PBEsol gives CoPtAg2Al4 (space group P4mm) a unit-cell parameter a of 2.923 Å, a lattice constant c of 13.47 Å, a density ρ of 8.335 g cm⁻³ and an average nearest-neighbour interatomic distance of 2.620 Å.
r²SCAN gives FePtPd3Ir3 (space group Pmm2) a computed electronic band gap of 0.00 eV.
PBEsol+SOC gives SnH4 (space group C2/c) a computed E_g (direct) of 5.074 eV.
SCAN predicts that Hf2TaB6 (space group P6/mmm) has a volume per atom of 9.5 Å³/atom.
HISS gives MgIn2SnN4 (space group Pmm2) a computed E_g (direct) of 2.036 eV.
EAM (force field) predicts that NiPdAu7 (space group P-31m) has an elastic constant C44 of 29.07 GPa, a Poisson's ratio ν_H in the Hill approximation of 0.408, a longitudinal sound velocity v_l (polycrystalline) of 3.476 km/s, a polycrystalline shear wave velocity of 1.368 km/s and a Debye temperature Θ_D from the average sound velocity of 182.7 K.
PBEsol predicts that BaCoS2O8 (space group R-3) has a magnetic moment per atom of 0.25 μ_B/atom.
Measurements on HgS (F-43m) find an optical gap of 0.54 eV (film, absorption edge from transmission and reflection). HSE06+D3(BJ) predicts that beta-HgS (space group F-43m) has a computed E_g (direct) of 0.469 eV and a structural energy difference relative to the P3221 form of 5.44 meV/atom.
Experimentally, ZrPdSn (F-43m) has a volume of 21.05 Å³/atom (diffraction). PBEsol gives ZrPdSn (space group Pnma) a volume per atom of 19.2 Å³/atom.
r²SCAN+D3(BJ) predicts that C8H10O4 (space group P2_1) has a computed electronic band gap of 5.40 eV.
PBEsol predicts that CoPt6In (space group P4/mmm) ((001) biaxial strain, ε = -1%) (remark: not the ground state) has an energy difference ΔE with respect to the unstrained lattice of 2.497 meV/atom and a direction-averaged in-plane stress σ_ip (positive for tension) of -2.879 GPa.
GW (G0W0@PBEsol) predicts that Tl5Br4I (space group C2/m) (-1.5% biaxial strain in the (001) plane) has a computed E_g (direct) of 2.971 eV.
r²SCAN gives Sr4MgZnSb4 (space group Cm) a volume per atom of 33.4 Å³/atom.
HSE06 gives TiSiGe (space group Amm2) ((010) biaxial strain, ε = +1.5%) an electronic density of states near the Fermi level (within about 0.2 eV) of 0.174 states/eV per atom.
PET-MAD-S 1.6 (machine-learned potential) gives La4NbAs2Te (space group P2/m) (remark: without LO-TO splitting) a top zone-centre optical mode of 164 cm^-1.
PBEsol gives Ca3Ag2Al (space group P4/mmm) (remark: without LO-TO splitting) a top zone-centre optical mode of 221 cm^-1.